Calculated properties

Formula & Space group & Case & experiment & Method & Remark & Result \\
\hline
GaCsSb4(101) surface & Pnma, no. 62 & - & - & r2SCAN+rVV10 & - & surface energy γ 0.54 J m⁻² \\
Zn2Mg3Ba(11-21) surface & P6/mmm, no. 191 & - & - & r2SCAN & - & surface energy γ 0.67 J m⁻² \\
Ta7Fe9Sb8 & P-42m & - & - & r2SCAN & - & calculated band-gap energy 0.30 eV \\
CuInSeS & Pmm2 & - & - & r2SCAN & - & incompressibility 68 GPa \\
Mo2VTi2C4 & P-3m1, no. 164 & - & - & PBEsol & - & incompressibility 292 GPa \\
SbTe5 & R-3m, no. 166 & element: Te & - & r2SCAN, with a core hole & - & site-averaged tellurium 3d5/2 XPS binding energy calculated with a core hole 572.33 eV; span of 3d5/2 XPS binding energies over all tellurium sites 1.44 eV \\
BeRu4Ti2Si(212) surface & I4_1/amd, no. 141 & - & - & r2SCAN & - & surface energy γ 2.63 J m⁻² \\
Al4PtPd & P4/mmm, no. 123 & - & - & r2SCAN & - & density ρ 6.61 g/cm^3; energy relative to competing phases 25 meV atom⁻¹; cohesive energy (E_coh) 4.82 eV per atom; total DOS at the Fermi energy 0.37 per eV per atom \\
chalcopyrite InAgS2(110) surface & I-42d, no. 122 & - & - & r2SCAN+rVV10 & - & IP 6.10 eV \\
SOF2 & Pmn2_1, no. 31 & - & - & r2SCAN+rVV10 & - & atomic volume 15.3 Å3/atom \\
SiPO3N & P1, no. 1 & - & - & r2SCAN & - & density ρ 2.48 g/cm^3; energy relative to competing phases 55 meV atom⁻¹; cohesive energy (E_coh) 5.64 eV per atom \\
Nd2O3 & P-3m1 & - & band gap = 4.6 eV & r2SCAN & 4f levels left out & calculated band-gap energy 4.25 eV \\
cadmoselite (CdSe) & - & - & formation enthalpy = -144.8 kJ/mol (hexagonal, 298 K) & HSE06 & - & E_f -0.76 eV per atom \\
NaPd2Te3 & R3m & - & - & r2SCAN & - & E_f -0.50 eV per atom \\
wurtzite BeTe & P63mc & - & - & r2SCAN & - & static k value 8.0 \\
NaAg3Bi2Ni4V6O24 & I212121 & (100) surface & - & r2SCAN+U & may be polar & surface energy γ 0.85 J m⁻² \\
SnFe8(01-12) surface & R-3, no. 148 & - & - & r2SCAN & - & work function Φ 4.13 eV \\
body-centered cubic SF6 & - & - & - & rev-vdW-DF2 & - & calculated band-gap energy 5.88 eV \\
Nb2CuZn5 & P4/mmm & - & - & r2SCAN & - & E_f -0.11 eV per atom \\
Pt5Mg6H7 & C2/m, no. 12 & - & - & r2SCAN & - & rigidity modulus 44 GPa; modulus of elasticity in tension 116 GPa \\
BaNbO3 & P63/mmc & - & - & r2SCAN & - & net magnetic moment μ 0.00 Bohr magnetons per atom \\
HfAuSn & F-43m & - & - & r2SCAN & - & rigidity modulus 25 GPa; modulus of elasticity in tension 69 GPa \\
NbGdO3 & P2_1, no. 4 & - & - & r2SCAN & - & E_f -3.26 eV per atom \\
NbO2 & Cmmm & - & NbO2 (I): formation enthalpy = -794.96 kJ/mol (single crystal, 298.15 K, oxygen bomb calorimetry) & r2SCAN+rVV10 & - & E_f -2.80 eV per atom \\
PdAs2 & Pnnm, no. 58 & - & - & phonons alone in r2SCAN, at 300 K & - & electron mean free path λ at room temperature (r2SCAN) 18.0 nm \\
SnS & P2_13, no. 198 & - & SnS (alpha-SnS, orthorhombic Pnma): smallest direct gap = 1.39 eV (single crystal, 27 K, spectroscopic ellipsometry) & evGW0 from r2SCAN & - & minimum vertical QP gap in eigenvalue-only self-consistent GW with fixed W (evGW0) 2.43 eV \\
GeS2 & P4_2/nmc, no. 137 & - & - & r2SCAN+rVV10 & - & static k value 7.1 \\
GaReGe & I4mm, no. 107 & - & - & r2SCAN & - & lattice thermal conductivity along the a axis at room temperature from the Boltzmann transport equation with r2SCAN 16.69 W/m-K; component of the lattice thermal conductivity tensor along b at room temperature (DFT-r2SCAN, BTE) 16.69 W/m-K; c-axis phonon thermal conductivity κph at room temperature (Boltzmann transport equation, r²SCAN meta-GGA) 15.16 W/m-K; phonon mean free path at 50% cumulative lattice thermal conductivity at room temperature (BTE, r2SCAN) 28.2 nm; r2SCAN-BTE orientationally averaged lattice thermal conductivity at room temperature in the isotopically pure limit 17.30 W/m-K; four-phonon scattering fraction for heat-carrying modes at room temperature from the Boltzmann transport equation with r2SCAN 8.9 % \\
Ti4Bi2Pb2O13 & Imm2, no. 44 & - & - & r2SCANh & without LO-TO splitting & top zone-centre optical mode 843 1/cm \\
willemite (Zn2SiO4) & - & - & - & PBEsol & - & rigidity modulus 34 GPa; modulus of elasticity in tension 95 GPa \\
VSc2LiB4N2 & R-3m, no. 166 & - & - & r2SCAN & - & density ρ 3.69 g/cm^3; cohesive energy (E_coh) 5.75 eV per atom; total DOS at the Fermi energy 0.167 per eV per atom \\
InC3Te & R-3m & temperature: 300 & - & HSE06+D3 & without scattering by electrons & largest eigenvalue of the κl tensor at room temperature (HSE06 + BTE) 164.76 W/m-K; mean lattice contribution to the thermal conductivity at room temperature with all elements monoisotopic (Boltzmann equation, HSE06) 122.31 W/m-K; κ_lat (a axis, 300 K, HSE06 BTE) 164.76 W/m-K; κ_lat along the b axis at room temperature from the phonon Boltzmann equation in HSE06 164.76 W/m-K; lattice thermal conductivity along the c axis at room temperature (BTE, HSE06) 1.24 W/m-K \\